Simulation summary

We ran HSE06+D3 on CTe₂ (carbon ditelluride) (Cmce) (remark: without LO-TO splitting) and found that its highest zone-center phonon is 1121 cm⁻¹.

We ran TM on Hf₂Ti₂Cr₃N₇ (R3m) (pressurized to 3 GPa) and found that its magnetic moment is 0.4 μB per atom.

When TiTa₄W₅ (P4/mmm) is calculated with PET-OMAD-S (machine-learned potential), the volume is 16 Å³ per atom.

We ran HSE06 on LaY₄In₅ (P4/mmm) and found that its density of states within about 0.2 eV of the Fermi level is 0.366 states/eV per atom.

We ran r2SCAN on Ir2Pt (P-3m1) and found that its elastic Debye temperature is 362.2 K.

As measured, Sr2Nb2O7 (Cmc21) has a = 3.933, b = 26.726, c = 5.683 Å (diffraction, on the paper's own axes). As measured, unstrained Sr2Nb2O7 (Cmc21) has a density of 5.206 g/cm³ (from XRD lattice parameters). We ran r2SCAN on Sr2Nb2O7 (Cmc21) (-3% biaxial strain in the (001) plane) and found that its lattice constant a is 3.846 Å, its lattice constant b is 26.10 Å, its lattice constant c is 5.927 Å, its density is 5.283 g/cm³, its mean distance to the nearest neighbour is 1.995 Å and its shortest distance from O to its first shell of neighbours is 1.803 Å.

When CoFe₃ (R3̄m) is calculated with LDA (remark: doubtful: it includes the strain energy of another functional's geometry), the formation energy is 0.0 eV per atom.

When BaSrScNbO₆ (R3) is calculated with AK13, the mean electronic relative permittivity is 4.586, the long-wavelength refractive index (mean over directions) is 2.142 and the birefringence (extraordinary less ordinary index) is -0.007.

When SrNi₃O₄ (Pm3̄n) is calculated with PBEsol, the volume is 10 Å³ per atom.

When BaAgZn₆ (P4/mmm) is calculated with PET-MAD-S 1.6 (machine-learned potential), the formation energy is -0.1 eV per atom.

When C₁₂H₁₁Cl₃CoN₆ (P1̄) (pressurized to 3 GPa) is calculated with rVV10, the magnetic moment is 0.1 μB per atom.

When TaWN₂ (P3̄m1) is calculated with r2SCAN, the volume is 10 Å³ per atom.